DFT results

In₂NaSr (No. 225) was studied in PET-OMat-S (machine-learned potential) (remark: without LO-TO splitting), where its highest-frequency Γ mode without LO–TO splitting equals 139 1/cm.

Within PET-OMat-S (machine-learned potential), rock-salt TiC (No. 225) (+1.5% equibiaxial strain in (001)) (remark: without LO-TO splitting) is found to have a highest-frequency Γ mode without LO–TO splitting of 478 1/cm.

Within PET-MAD-S 1.6 (machine-learned potential), δ-WN (+1% equibiaxial strain in (0001)) (remark: without LO-TO splitting) is found to have a highest-frequency Γ mode without LO–TO splitting of 433 1/cm.

Within optB88-vdW, AgLiCl₂ (No. 166) (remark: without LO-TO splitting) is found to have a highest-frequency Γ mode without LO–TO splitting of 280 1/cm.

MgGeN2 (R3m) was studied in PBE+D3 (remark: without LO-TO splitting), where its highest-frequency Γ mode without LO–TO splitting equals 785 1/cm.

Within PET-OMat-S (machine-learned potential), HoFe2Sn2 (I4/mmm) (remark: without LO-TO splitting) is found to have a highest-frequency Γ mode without LO–TO splitting of 222 1/cm.

GeBiSbTe₄ (No. 119) was studied in MACE-MPA-0 (machine-learned potential) (remark: without LO-TO splitting), where its highest-frequency Γ mode without LO–TO splitting equals 122 1/cm.

Within PET-OMAD-S (machine-learned potential), zinc-blende Si₀.₅Ge₀.₅ (uniaxially strained by +2% along [111], zero transverse strain) (remark: without LO-TO splitting) is found to have a highest-frequency Γ mode without LO–TO splitting of 397 1/cm. In the lab, Si0.5Ge0.5 (diamond-type random alloy, Fd-3m) shows a highest zone-centre phonon of 490 cm⁻¹ (film, 300 K, Raman scattering).

Within GGA-PBEsol, SnInTe₂ (No. 123) (-0.5% equibiaxial strain in (001)) (remark: without LO-TO splitting) is found to have a highest-frequency Γ mode without LO–TO splitting of 101 1/cm.

Within rVV10, Ge2Sc2O5 (P-3m1) (remark: without LO-TO splitting) is found to have a highest-frequency Γ mode without LO–TO splitting of 517 1/cm.

Within PET-OMAD-S (machine-learned potential), SnGe₂N₄ (No. 160) (remark: without LO-TO splitting) is found to have a highest-frequency Γ mode without LO–TO splitting of 840 1/cm.

HfBa₃O₅ (No. 140) was studied in SevenNet-l3i5 (machine-learned potential) (remark: without LO-TO splitting), where its highest-frequency Γ mode without LO–TO splitting equals 749 1/cm.